## In7NAs6 [R3m, #160]
HSE06 hybrid DFT results
remark: doubtful: it includes the strain energy of another functional's geometry
ΔEf: -0.18 eV per atom

## NiAu2F8 [C2/m, #12]
BEEF-vdW results
ΔEf: -1.30 eV per atom

## Ca3BiBrCl2 [P4/mmm, #123]
GAM results
ΔEf: -1.48 eV per atom

## WPt2Cu [P4/mmm, #123]
rev-vdW-DF2 results
ΔEf: -0.26 eV per atom

## Pd5Sn [C2/m, #12]
MS1 results
ΔEf: -0.39 eV per atom

## strontium nitride fluoride [R-3m, #166]
DFT (PBEsol) results
ΔEf: -1.94 eV per atom

## mercury(II) fluoride [Pnma, #62]
r2SCAN meta-GGA results
ΔEf: -1.60 eV per atom
measured: HgF2 (Fm-3m): formation enthalpy = -405 kJ/mol, or -1.4 eV/atom (298 K)

## TaW3Nb2 [Cmm2, #35]
PET-MAD-S 1.6 (machine-learned potential) results
ΔEf: -0.02 eV per atom

## NaBaAgGeSe4 [I-4, #82]
DFT (PBEsol) results
ΔEf: -0.90 eV per atom

## Sb2S2Se [R-3m]
RPA@r2SCAN results
ΔEf: -0.25 eV per atom

## Na2BiInSe4 [P2/m, #10]
DFT-LDA results
remark: doubtful: it includes the strain energy of another functional's geometry
ΔEf: -0.75 eV per atom

## MgSO4 [I41/amd]
r2SCAN meta-GGA results
ΔEf: -2.10 eV per atom
measured: MgSO4 (Cmcm): formation enthalpy = -1289 kJ/mol (powder, 298.15 K, HCl solution calorimetry by Ko and Daut)

## Ti2RuSi2 [P4/mbm, #127]
PET-OMat-S (machine-learned potential) results
ΔEf: -0.80 eV per atom

## CsNaH2I4 [I422, #97]
PET-MAD-S 1.6 (machine-learned potential) results
ΔEf: -0.88 eV per atom

## HgZn3S4 [P3m1, #156]
DFT-LDA results
ΔEf: -0.75 eV per atom

## CsAgC2 [P4_2/mmc, #131]
AM05 results
ΔEf: 0.40 eV per atom

## V4SiSe8 [F-43m, #216]
rMS-RPBEl results
remark: doubtful: it includes the strain energy of another functional's geometry
ΔEf: -0.61 eV per atom

## Mn3PtAs [P-4m2, #115]
HSE06 hybrid DFT results
ΔEf: -0.18 eV per atom

## ZrMoGeS6 [P3m1, #156]
HSE06 hybrid DFT results
remark: doubtful: it includes the strain energy of another functional's geometry
ΔEf: -0.75 eV per atom

## Cd6S3Se2Te [P3m1, #156]
MACE-MPA-0 (machine-learned potential) results
ΔEf: -0.59 eV per atom

## W4Rh [R-3m, #166]
DFT (PBEsol) results
ΔEf: 0.17 eV per atom

## Cu2AuSbSe4 [I-42m, #121]
DFT (PBEsol) results
ΔEf: -0.08 eV per atom

## Y2Ir2Zn [Immm, #71]
TPSS results
remark: doubtful: it includes the strain energy of another functional's geometry
ΔEf: -0.74 eV per atom

## ZrTaAg [P4/nmm, #129]
PET-OMAD-S (machine-learned potential) results
ΔEf: -0.08 eV per atom

## Nb5VCN5 [P3m1, #156]
rev-vdW-DF2 results
remark: doubtful: it includes the strain energy of another functional's geometry
ΔEf: -1.15 eV per atom

## Mg2TaN3 [Cmc21]
OFR2 results
ΔEf: -1.22 eV per atom

## AlLa2Y [P4mm]
MACE-MPA-0 (machine-learned potential) results
ΔEf: -0.19 eV per atom

## VWN2 [P-62m, #189]
HSE06 hybrid DFT results
remark: doubtful: it includes the strain energy of another functional's geometry
ΔEf: -0.79 eV per atom

## Hg2GeO4 [Fddd, #70]
DFT (PBEsol) results
ΔEf: -0.94 eV per atom

## CsK3Au2Bi2 [Pm]
r2SCAN meta-GGA results
ΔEf: -0.52 eV per atom

## ScAlPAs [P3m1, #156]
MACE-MPA-0 (machine-learned potential) results
ΔEf: -0.66 eV per atom

## AuCu3Zn4 [P4/mmm, #123]
DFT (PBEsol) results
ΔEf: -0.13 eV per atom